formula	space group	system	method	remark	result	experimental value
InGa3As4	R3m	-	HISS	-	computed band gap Eg 1.10 eV	In0.25Ga0.75As (alloy, F-43m): band gap 1.18 eV (film, strained on GaAs, optical measurement)
trigonal TiSi4TaC6	P3m1, trigonal	-	PET-OMAD-S (machine-learned potential)	-	bulk modulus B 196 GPa	-
tetragonal LaRhAl4Si2	P4/mmm, tetragonal	-	SG4	-	E_f -0.66 eV atom⁻¹	-
Lu3ScSe3O4	Amm2	on the lattice of Lu3ScS3O4	r2SCAN	doubtful	long-wavelength index of refraction (isotropic average) 3.445	-
orthorhombic Ir2CuMg	Cmm2, orthorhombic	-	LDA	-	computed band gap Eg 0.00 eV	-
rhombohedral CsK2Au3Bi2	R-3m, rhombohedral	-	PET-OMAD-S (machine-learned potential)	-	E_f -0.34 eV atom⁻¹	-
L12 ZrRh3	Pm-3m, cubic	-	r²SCAN+rVV10	-	atomic volume 15.1 Å3/atom	volume 15.06 Å³/atom (diffraction)
tetragonal SrMgO2	P4/nmm, tetragonal	-	vdW-DF3-opt2	without LO-TO splitting	highest Γ-point phonon frequency 620 1/cm	-
tetragonal CsTl2NbTe4	I-42m, tetragonal	-	LDA	doubtful	mh* (harmonic average over directions) 0.516 m_e	-
Ti2RhPtGa2	P-6m2	-	HSE06	-	atomic volume 14.8 Å3/atom	-
monoclinic Y2Ag2SeS3	Cm, monoclinic	-	HSE06	-	maximum phonon frequency at Γ (simulation cell) 283.9 1/cm; enthalpy of mixing ΔH_mix from the C2/m end members YAgS2 and YAgSe2 5.205 meV per atom	-
Rb2TlPO4	I-42m	-	HSE06	without LO-TO splitting	highest Γ-point phonon frequency 991 1/cm	-
tetragonal Ca2CuO4	I4/mmm, tetragonal	-	PBEsol+DMFT	-	largest persistent d-electron local moment in the paramagnet 0.032 μ_B; largest equal-time local magnetic moment of any d shell 0.944 μ_B; mass enhancement m*/m 1.097	-
monoclinic NaO2Cl	C2/c, monoclinic	+1% uniaxial strain along [001], other dimensions held	AK13	-	average ε∞ 2.216; long-wavelength index of refraction (isotropic average) 1.488	-
monoclinic Ga2Te2S3	C2/m, monoclinic	-	r²SCAN+D3(BJ)	-	mean Te NN distance 2.534 Å; mean S NN distance 2.473 Å	-
tetragonal Cu2MnI4	I-42m, tetragonal	-	PBEsol	-	density ρ 5.412 g/cc; mean nearest-neighbour distance 2.589 Å; lattice constant a 5.970 Å; lattice parameter c 11.88 Å; Mn-site bond length averaged over the 4 nearest neighbours 2.659 Å	-
KCuS	Pnma	-	r2SCAN	-	atomic volume 29.4 Å3/atom	-
InTe	R-3m	-2.4% biaxial strain in the (0001) plane	PET-OMAD-S+D3(BJ) (machine-learned potential)	-	atomic volume 31.8 Å3/atom	unstrained InTe (Fm-3m): volume 29.22 Å³/atom (diffraction)
tetragonal ScPd2Ga	P4/mmm, tetragonal	-	TM	-	atomic volume 16.0 Å3/atom	ScPd2Ga (Fm-3m): volume 15.97 Å³/atom (diffraction)
cubic TiAuGa	F-43m, cubic	-	DD-PBE0	-	computed band gap Eg 0.81 eV	-
monoclinic MgSbS2Cl	C2/m, monoclinic	-	SCAN	doubtful	electron band mass 0.43 m_e	-
tetragonal CuIn3P2Te2	P-4m2, tetragonal	-	HSE06	-	computed lowest direct band-gap energy E_dir 0.833 eV	-
rhombohedral Ta4Mo	R-3m, rhombohedral	+1.5% uniaxial strain along [11-20]	r2SCAN	-	lattice constant a 4.614 Å; lattice parameter c 14.13 Å; density ρ 15.50 g/cc; mean nearest-neighbour distance 2.761 Å; shortest Ta–neighbor distance in the first coordination shell 2.739 Å; longest Ta bond length in the first coordination shell 3.261 Å	-
orthorhombic K2Na2TiTe4	C222, orthorhombic	-1% biaxial strain in the (100) plane	HSE06	-	computed band gap Eg 2.15 eV	-
tetragonal TiPdIrAu	I-4m2, tetragonal	on the lattice of TiPdNiAu	PBEsol	-	lowest zone-centre optic mode frequency (negative when imaginary) 131.7 1/cm; phonon-limited in-plane resistivity ρab at 300 K 18.09 μΩ·cm; phonon-limited electrical resistivity ρc at 300 K 10.26 μΩ·cm; electron-phonon mass enhancement parameter λ 0.284; electronic mean free path at T = 300 K 9.670 nm	-
RuRhPt2Al4	P4mm	-	SOGGA11	-	E_f -0.97 eV atom⁻¹	-
monoclinic AlB3N4	Pm, monoclinic	-	HSE06	-	computed lowest direct band-gap energy E_dir 4.933 eV	-
Ba5SrS2Se4	C2/m	-	PBEsol	-	computed band gap Eg 1.87 eV	-
monoclinic CuGaSe2	Pm, monoclinic	at 0.5 GPa	r²SCAN0	-	computed lowest direct band-gap energy E_dir 1.845 eV	CuGaSe2 (chalcopyrite, I-42d) at ambient pressure: band gap 1.67 eV
zinc-blende AlAs	F-43m, cubic	+1.5% biaxial strain in the (001) plane, other dimensions held	LDA	-	strain energy per atom 5.140 meV per atom; average in-plane stress (tensile positive) 2.398 GPa	-
tetragonal HfZr2MoN4	I4/mmm, tetragonal	-	PBEsol	-	DOS within ~0.2 eV of EF 0.533 states/eV per atom	-
beta-Sn	-	+2.4% biaxial strain in the (100) plane, other dimensions held	r2SCAN	-	electron-phonon mass enhancement parameter λ 1.110; electronic mean free path at T = 300 K 6.154 nm	unstrained Sn (I41/amd): electron–phonon coupling constant 0.72 (tunnelling)